1. ferroelectric lithium metatantalate: HSE06@PBE calculated electronic band gap 5.65 eV [experiment: band gap 4.6 eV]
2. monoclinic InVSe4 (#10): PBEsol calculated electronic band gap 0.00 eV
3. hexagonal KSrCO3F (11-20) surface (#187), 13.1 Å thin film: HSE06@PBE calculated electronic band gap 5.33 eV [experiment: bulk KSrCO3F (P-6m2): optical gap 6.36 eV (single crystal, UV transmission cut-off wavelength)]
4. Cd (Fm-3m), (001) surface, 13.5 Å film: PBE calculated electronic band gap 0.00 eV [experiment: bulk Cd (phase not stated): band gap 0 eV (metallic, no gap)]
5. cubic Cs3KCl4 (#221): HSE06 calculated electronic band gap 5.95 eV
6. CsI, (110) film, about 10 Å thick, with K for the outermost Cs: PBE calculated electronic band gap 2.87 eV
7. tetragonal Hf2N2O (101) surface (#139), 11.2 Å thin film: r2SCAN calculated electronic band gap 2.76 eV
8. delafossite AgInO2 (R-3m): HSEsol calculated electronic band gap 1.55 eV [experiment: band gap 2.0 eV]
9. monoclinic yttrium orthoniobate (#4): PBE0@PBE calculated electronic band gap 5.29 eV [experiment: YNbO4 (C2/c): band gap 4.1 eV (powder, absorption edge and luminescence excitation)]
10. monoclinic NaLaCd4P4 (#10): PBE calculated electronic band gap 0.92 eV
11. monoclinic Sc2InAlO6 (#8): PBEsol calculated electronic band gap 3.26 eV
12. HfO2 (P42/nmc), (100) surface, 8.9 Å film: HSE06@PBE calculated electronic band gap 4.90 eV [experiment: bulk HfO2 (amorphous): band gap 5.7 eV (electron energy loss spectroscopy)]